Within revPBE, orthorhombic CdZnSeS (space group Pmm2) (1/1 superlattice) is found to have a volume of 25.3 Å^3/atom. Within PW91, orthorhombic CdHgS2 (space group Pmn21) is found to have a volume of 26.6 Å^3/atom. Within r2SCAN, β-SrSi2 (space group I41/amd) is found to have a volume of 22.8 Å^3/atom. In the lab, SrSi2 (I41/amd) shows a volume of 22.63 Å³/atom (diffraction). Within LDA, zinc-blende GaSb is found to have a volume of 27.7 Å^3/atom. wurtzite CdS was studied in Stillinger-Weber (force field), where its volume equals 24.8 Å^3/atom. In the lab, CdS (P63mc) shows a volume of 25.12 Å³/atom (diffraction). Within PBE, CaMgSi (space group Pnma) is found to have a volume of 22.9 Å^3/atom. In the lab, it shows a volume of 22.68 Å³/atom (100 K, diffraction). tetragonal Pb2Sn2TeSSe2 (space group P4/mmm) (2/2 superlattice) was studied in rev-vdW-DF2, where its volume equals 30.2 Å^3/atom. Within PBE, Mn3Cu3Sn2 (space group P-6m2) (1 + 1 superlattice) is found to have a volume of 14.7 Å^3/atom.